DFT results

Al2(CN2)3 (R-3c)
functional: HSE06+D3
magnetic moment: 0.0 μ_B/atom

SrCa2Y6O12 (P-6), temperature: 300
functional: Boltzmann equation in the hybrid HSE06
mode-averaged relative phonon linewidth ⟨Γ/ω⟩ (HSE06 + BTE, 300 K): 9.38 %

Y3AlO6 (Cmc2_1)
functional: Boltzmann equation in r2SCAN
fraction of the phonon thermal conductivity carried by interband tunneling at 300 K (r2SCAN BTE): 8.00 %
mode-averaged phonon linewidth normalized by frequency at 300 K with the r2SCAN meta-GGA: 1.8 %

chalcopyrite cadmium tin arsenide (I-42d), temperature: 300
functional: HSE06
remark: k-mesh untested
lattice contribution to the thermal conductivity at 300 K, maximum over all directions (Boltzmann transport, HSE06): 9.45 W m-1 K-1
Tr(κL)/3 of the isotope-pure crystal at 300 K from the phonon Boltzmann equation with HSE06: 9.52 W m-1 K-1
BTE-calculated a-axis lattice thermal conductivity κL at T = 300 K at the HSE06 level: 9.38 W m-1 K-1
κL along b at 300 K (BTE, HSE06): 9.38 W m-1 K-1
lattice thermal cond. κ_latt ∥ c (T = 300 K, HSE06, Boltzmann eq.): 9.45 W m-1 K-1
experimental value: thermal conductivity = 4 W/(m K) (298 K), thermal conductivity = 7.5 W/(m K) (polycrystal, 300 K)

Ti5CN4 (C2/m)
functional: r2SCAN
magnetic moment: 0.0 μ_B/atom

Rb2Se2O5 (P1)
functional: HSE06+D3
theoretical electronic band gap: 5.0 eV

chalcopyrite cadmium silicon phosphide, temperature: 300
functional: HSE06
lattice contribution to the thermal conductivity at 300 K, maximum over all directions (Boltzmann transport, HSE06): 14.27 W m-1 K-1
Tr(κL)/3 of the isotope-pure crystal at 300 K from the phonon Boltzmann equation with HSE06: 14.13 W m-1 K-1
four-phonon scattering fraction for heat-carrying phonons at 300 K (BTE, HSE06): 10.5 %
phonon MFP at 50% of cumulative κL at 300 K from the HSE06 Boltzmann transport equation: 427.4 nm
BTE-calculated a-axis lattice thermal conductivity κL at T = 300 K at the HSE06 level: 14.27 W m-1 K-1
κL along b at 300 K (BTE, HSE06): 14.27 W m-1 K-1
experimental value: thermal conductivity = 13.6 W/(m K) (chalcopyrite, single crystal)

La3SbSe2 (Immm)
functional: r2SCAN
avg. imaginary dielectric constant from band-to-band transitions (800–2500 nm): 1.7
mean absorption cross section per unit volume of a small sphere in water at wavelengths from 700 to 1350 nm: 22.2 μm² per μm³
mean absorption cross section per unit volume of a small sphere in water at wavelengths from 400 to 700 nm: 12.7 μm² per μm³

Ga4SnSb2Se (I-42m)
functional: HSE06
theoretical electronic band gap: 0.6 eV

Li3MoO4 (I-42m)
functional: r2SCAN
ρ: 4.17 g/cm^3
ΔE vs. competing phases: 59 meV atom⁻¹
cohesive energy: 4.93 eV/atom

S (sulfur) (R-3), (13-41) surface plane
functional: r2SCAN+rVV10
surface formation energy: 0.2 J/m^2

CsLiCdTe2 (I-4m2), temperature: 300, mass of: Cd, mass: 200.6
functional: Boltzmann equation in r2SCAN+rVV10, with Cd's mass set to 200.6
share of κ_lat due to interband phonon tunnelling at 300 K (r2SCAN, Boltzmann equation, mass substitution on one element): 3.00 %
4-phonon to total scattering rate ratio τ_4ph⁻¹/τ_tot⁻¹ for heat-carrying modes with one element's mass rescaled (phonon BTE, r2SCAN, 300 K): 17.0 %
mean free path above which phonons carry half of the heat at 300 K (Boltzmann transport equation, r²SCAN, altered mass for one element): 23.1 nm
lattice thermal conductivity along the a axis at 300 K from the Boltzmann transport equation in r2SCAN with the atomic mass of one element changed: 1.38 W m-1 K-1
b-axis lattice thermal conductivity at 300 K (BTE, r2SCAN) with the atomic mass of one element changed: 1.38 W m-1 K-1
κL along c at 300 K (r2SCAN BTE, mass of one atomic species changed): 0.77 W m-1 K-1